Formula & Symmetry & System & experimental value & Theory & Remark & Result \\
\hline
LuScRh2 & Fm-3m & (110) surface & - & r2SCAN & - & work function 3.88 eV \\
Er4O12Zr3 & P-1 & O-on-Zr antisite (O_Zr) & - & the study of a defect (r2SCAN, against HSE06's band edges) & - & defect's formation energy in mid-gap, under the growth that favours it 4.23 eV \\
Cu2HfSe3 & C2/m & - & - & r2SCAN+rVV10 & - & shear modulus 28 GPa; Young's modulus 73 GPa \\
CrO3Pr & Pnma & - & band gap 3.2 eV (powder, diffuse reflectance) & r2SCAN+rVV10 & 4f levels left out & calculated band gap 2.48 eV \\
DyZnAsO & P4/nmm & - & - & r2SCAN & 4f moments left out & net moment 0.00 μB per atom \\
B4Mn3W(012) & Pm & - & - & r2SCAN & - & surface energy 2.58 J/m² \\
AgAs2In3Se2(001) & P-4m2 & - & - & r2SCAN & - & surface energy 0.21 J/m² \\
Al3CTa5 & P6_3/mcm & - & - & r2SCAN & - & volume 15.4 Å³ per atom \\
MnP-type GePt(210) & Pnma & slab: large & - & r2SCAN & - & adsorption energy of H by r2SCAN -0.36 eV; adsorption energy of O by r2SCAN 0.75 eV; adsorption energy of H less that of O by r2SCAN -1.11 eV \\
AlCdSbTe & Pmn2_1 & - & - & r2SCAN+rVV10 & - & bulk modulus 49 GPa \\
Ge5Ti6 & Ibam & - & - & r2SCAN & - & shear modulus 92 GPa; Young's modulus 227 GPa \\
Tb2Hf2O7 & Fd-3m & - & - & r2SCAN & - & shear modulus 105 GPa; Young's modulus 264 GPa \\
GeNb5(131) & Cmmm & - & - & r2SCAN & - & surface energy 2.07 J/m² \\
HfO3Pb & Pbam & - & band gap 3.4 eV (perovskite, optical measurement) & HSE06 & - & calculated least direct gap 3.91 eV; density 10.18 g/cm³; energy above competing phases 33 meV/atom \\
Ir7Sc(211) & Fm-3m & - & - & r2SCAN & - & surface energy 2.84 J/m² \\
Al6Fe(110) & Cmcm & ISPIN = 1 & - & r2SCAN & - & work function 4.49 eV \\
IrMoTa2(111) & P4_2/mmc & - & - & r2SCAN & - & surface energy 2.99 J/m² \\
La2O5Ti & Pnma & - & - & the study of doping limits (r2SCAN, against HSE06's band edges) & - & n-type doping limit below the conduction-band bottom 0.25 eV; p-type doping limit above the valence-band top 1.71 eV \\
Ag40Au15Ni & P1 & - & - & r2SCAN & - & shear modulus 29 GPa; Young's modulus 82 GPa \\
Bi3In5(103) & I4/mcm & - & - & r2SCAN+rVV10 & - & surface energy 0.49 J/m² \\
Ba3Mn2O8 & R-3m & - & - & HSE06 (on a learned potential's structures, which DFT didn't relax again where its forces were small, with any size correction from that potential's own relaxations, and in HSE06's lattice) & - & migration barrier for interstitial H along the easiest path, by HSE06 0.395 eV \\
Na2O & Fm-3m & - & volume 14.25 Å³/atom (diffraction) & HSE06 & - & volume 13.9 Å³ per atom \\
CaGa3Ir(111) & Pm-3m & - & - & r2SCAN & - & surface energy 1.17 J/m² \\
chalcopyrite ZnGeP2 & I-42d & Tl on Zn's site & - & the study of a defect (r2SCAN, against HSE06's band edges) & - & defect's formation energy in mid-gap, under the growth that favours it 0.91 eV \\
Li5YS4 & P2/m & - & - & r2SCANh & - & net moment 0.00 μB per atom \\
Sc5Ge2Te2 & Cmce & - & - & r2SCAN & - & shear modulus 45 GPa; Young's modulus 111 GPa \\
O11Sn4Sr4 & P1 & - & - & G0W0 with the Bethe-Salpeter equation (from r2SCAN) & estimated for the indirect exciton, with the direct one at 2.20 eV & calculated optical gap by G0W0 and the Bethe-Salpeter equation 2.07 eV \\
Ba2Cu2HfS5 & C2/m & - & - & DD-r2SCANH with spin-orbit coupling & - & excess of the least direct gap over the band gap by DD-r2SCANH 0.26 eV \\
NbO6SnTa & Cm & - & - & HSE06 & - & calculated least direct gap 3.61 eV; calculated band gap with spin-orbit coupling 3.10 eV \\
NbTe3 & P2_1/m & - & - & rev-vdW-DF2 & - & energy of formation -0.31 eV per atom \\
Cu7Li3P4 & R3m & - & - & r2SCAN & - & shear modulus 30 GPa; Young's modulus 82 GPa \\
BaPtIn2 & Cmcm & - & - & r2SCAN & - & shear modulus 25 GPa; Young's modulus 64 GPa \\